tetragonal europium molybdenum cobalt phosphide EuMoCoP2 [I-4m2]
functional: PBEsol
transverse acoustic velocity vT in polycrystalline form: 2.766 km s⁻¹
elastic-constant Debye temperature TD: 361.6 K

orthorhombic SiGeC2 [Ama2]
functional: HSE06
remark: doubtful: the cell and its end members may not have kept one structure
energy of mixing ΔE_mix (reference states: SiC and GeC, both in space group Ama2): 56.72 meV per atom

tetragonal Co2FeSn intermetallic [P4/mmm]
functional: HSE06
density of states within about 0.2 eV of the Fermi energy: 0.196 states/eV per atom
spin polarization near EF: 16.26 %
VRH shear modulus G: 88.59 GPa
Young's modulus (Voigt–Reuss–Hill average): 218.2 GPa
stiffness matrix element C11: 270.1 GPa
stiffness matrix element C12: 43.51 GPa

GaAl3B2As6 [P3m1]
functional: PET-OMAD-S (machine-learned potential)
remark: without LO-TO splitting
top zone-centre optical mode: 641 cm^-1

trigonal Cd3HgS2Se2 [P3m1]
functional: PET-OMat-S (machine-learned potential)
formation energy per atom: -0.52 eV/atom

cubic MnGa4 intermetallic [Im-3m], at 2 GPa
functional: PBEsol
density of states within about 0.4 eV of the Fermi energy: 0.415 states/eV per atom
largest normal-mode wavenumber at the simulation cell's Brillouin-zone center: 360.3 cm^-1
maximum site-projected spin moment: 0.987 Bohr magnetons
measured: MnGa4 (Im-3m): ordered moment = 0.8 μB (for Mn, at 1.5 K, by neutron powder diffraction, on a polycrystal)

LuCuCd [P63/mmc]
functional: PET-MAD-S 1.6 (machine-learned potential)
VRH shear modulus G: 26.03 GPa
Young's modulus (Voigt–Reuss–Hill average): 70.00 GPa
νH: 0.345
longitudinal sound speed in the polycrystalline material: 3.326 km s⁻¹
transverse acoustic velocity vT in polycrystalline form: 1.619 km s⁻¹
elastic-constant Debye temperature TD: 201.0 K

tetragonal Hf3TaC2N2 [P4/mmm]
functional: PBEsol
density of states within about 0.2 eV of the Fermi energy: 0.285 states/eV per atom
VRH shear modulus G: 195.0 GPa
Young's modulus (Voigt–Reuss–Hill average): 477.2 GPa
stiffness matrix element C11: 540.3 GPa
stiffness matrix element C12: 224.8 GPa
stiffness matrix element C13: 110.1 GPa

cubic In3GaBi4 intermetallic [P-43m]
functional: r²SCAN
formation energy per atom: -0.06 eV/atom

TiS [P63/mmc]
functional: PBEsol+DMFT
largest persistent d-electron local moment in the paramagnet: 0.215 Bohr magnetons
largest instantaneous d-shell moment m_inst: 1.621 Bohr magnetons
mass enhancement m*/m: 1.285

Ga2BAlN3P [Pm]
functional: DD-r²SCANH+SOC
calculated lowest direct bandgap: 2.242 eV

orthorhombic CaB2C2 [Pnnm]
functional: HSE06
theoretical density: 2.594 g/cm3
mean nearest-neighbour distance: 1.779 angstrom
unit-cell edge length a: 4.619 angstrom
cell length b: 8.430 angstrom
length of lattice vector c: 2.819 angstrom
mean bond length between the Ca site and its 12 nearest neighbours: 2.651 angstrom

monoclinic yttrium scandium aluminum nitride YSc2Al2N5 [Cm]
functional: r²SCAN
theoretical density: 4.600 g/cm3
mean nearest-neighbour distance: 2.097 angstrom
unit-cell edge length a: 10.39 angstrom
cell length b: 3.133 angstrom
length of lattice vector c: 7.715 angstrom
conventional-cell β: 119.5 degrees

orthorhombic Li2TiO3 (lithium metatitanate) [Cmmm]
functional: SevenNet-0+D3(BJ) (machine-learned potential)
formation energy per atom: -2.72 eV/atom
measured: Li2TiO3 (C2/c): formation enthalpy = -1671 kJ/mol (298.15 K, National Bureau of Standards selected value)

tetragonal V2PdCu intermetallic [P4/mmm]
functional: MACE-MPA-0 (machine-learned potential)
VRH shear modulus G: 71.98 GPa
Young's modulus (Voigt–Reuss–Hill average): 188.7 GPa
stiffness matrix element C11: 294.6 GPa
stiffness matrix element C12: 100.3 GPa
stiffness matrix element C13: 121.1 GPa
stiffness matrix element C33: 227.5 GPa

K2RbOBr [P4/mmm]
functional: PBEsol
remark: doubtful
minimum optical phonon frequency ω_min at the Γ point (imaginary modes negative): 25.01 cm^-1